tetragonal ordered Hf0.5Zr0.5O2 [No. 119], +1.5% shear deformation between [110] and [001]
functional: HSE06+D3(BJ)-ATM
theoretical VBM–CBM gap: 5.72 eV

wurtzite AlN [No. 186]
functional: HSE06
theoretical VBM–CBM gap: 5.55 eV
observed: band gap 6.2 eV (2H, direct)

orthorhombic Sn2PbBaO6 [No. 38], +1% (001) biaxial strain
functional: HSE06
theoretical VBM–CBM gap: 2.54 eV

tetragonal ordered Rb0.5K0.5Cl [No. 123], -1.6% uniaxial deformation along [001]
functional: r2SCAN
theoretical VBM–CBM gap: 5.40 eV

tetragonal BiAgO2 [No. 99]
functional: HSE06@PBE
theoretical VBM–CBM gap: 1.15 eV

BaAuBi [P63/mmc], at 1 GPa
functional: r2SCAN
theoretical VBM–CBM gap: 0.00 eV

tetragonal CuO [No. 129]
functional: r²SCAN+SOC
theoretical VBM–CBM gap: 0.00 eV

monoclinic AlB5N3Sb3 [No. 5]
functional: PBE+D3(BJ)
theoretical VBM–CBM gap: 0.47 eV

In2GeSiO7 [Cm], +2% biaxial strain in the (010) plane
functional: PBEsol
theoretical VBM–CBM gap: 2.30 eV

trigonal Sn2CGe [No. 156]
functional: PBE+D3
theoretical VBM–CBM gap: 0.00 eV

2H-WSe2, +1% (0001) biaxial strain
functional: GW (G0W0@PBE)
theoretical VBM–CBM gap: 1.21 eV
observed: unstrained WSe2 (layer-type, P63/mmc): band gap 1.2 eV

orthorhombic AlGaPSb [No. 25]
functional: r2SCAN
theoretical VBM–CBM gap: 0.59 eV

tetragonal SiO2 [No. 141]
functional: HSE06@PBE
theoretical VBM–CBM gap: 8.37 eV
observed: SiO2 (hexagonal, P3121): band gap 8.9 eV (direct)

cubic CsCl [No. 221]
functional: AM05
theoretical VBM–CBM gap: 5.35 eV
observed: band gap 8.3 eV

cubic perovskite TiBaO3
functional: GW (G0W0@PBE)
theoretical VBM–CBM gap: 3.03 eV
observed: band gap 3.41 eV (thermal gap from high-temperature equilibrium conductivity (above 600 C), conductivity minimum vs PO2)

monoclinic SnPbO3 [No. 12]
functional: HSE06@PBE
theoretical VBM–CBM gap: 2.33 eV
observed: SnPbO3 (Fd-3m): band gap 2.8 eV (powder, UV-vis diffuse reflectance)